r2SCAN+rVV10 gives PbZnSSe [P3m1] (-3% uniaxial strain along [0001]) a calculated smallest direct gap of 0.840 eV. PBEsol predicts that Ti2CO [No. 166] (+2% (11-20) biaxial strain) has an electronic density of states near the Fermi level (within about 0.2 eV) of 0.422 states/eV per atom, a strain energy per atom of 11.17 meV atom⁻¹ and an average in-plane stress (σ_xx + σ_yy)/2 (tensile > 0) of 8.966 GPa. r2SCAN predicts that a nanosheet of TaS2 has an electronic density of states near the Fermi level (within about 0.2 eV) of 0.510 states/eV per atom. PBEsol predicts that Mg3CTe [No. 221] (+0.8% (001) biaxial strain) (remark: without LO-TO splitting) has a highest phonon wavenumber at q = 0 (without LO–TO splitting) of 535 cm^-1. GFN1-xTB (tight binding) gives NiSi2 [Fm-3m] (+3% uniaxial strain along [001]) a strain energy per atom of -1.202 meV atom⁻¹ and a uniaxial stress σ (positive in tension) of -0.479 GPa. CHGNet 0.3.0 (machine-learned potential) gives TaW6 [No. 12] (-1.2% (001) biaxial strain) a cell volume per atom of 16.3 Å^3/atom. PBE predicts that ScAlO3 [No. 140] has an E_form of -3.06 eV atom⁻¹. HSE06 gives α-quartz SiO2 [No. 154] a calculated VBM–CBM gap of 7.87 eV. Experiment gives SiO2 (P3221) a band gap of 9.0 eV (quartz, approximate). PBE+D3(BJ) gives Zn3Sn5O8 [No. 99] an E_form of -1.20 eV atom⁻¹. PBE predicts that La5MnPb3 [No. 193] has a magnetic moment per atom of 0.27 Bohr magnetons per atom. HSE06 predicts that CdZnTe2 [No. 115] has a calculated smallest direct gap of 1.550 eV. SevenNet-l3i5 (machine-learned potential) predicts that rock-salt TiN [No. 225] has a cell volume per atom of 9.6 Å^3/atom. Experimentally, it has a volume of 9.51 Å³/atom (diffraction). PBEsol predicts that SrGaGeH [P3m1] has a calculated VBM–CBM gap of 0.38 eV. PW91 gives CdMnTe2 [No. 8] a magnetic moment per atom of 0.00 Bohr magnetons per atom. PET-MAD-S 1.6 (machine-learned potential) predicts that TaNb5Bi6 [No. 8] has a bulk elastic modulus of 123 GPa. LDA predicts that Sn2OH2 [C2/m] (+0.75% biaxial strain in the (010) plane) has a strain energy per atom of 0.427 meV atom⁻¹ and an average in-plane stress (σ_xx + σ_yy)/2 (tensile > 0) of 0.589 GPa.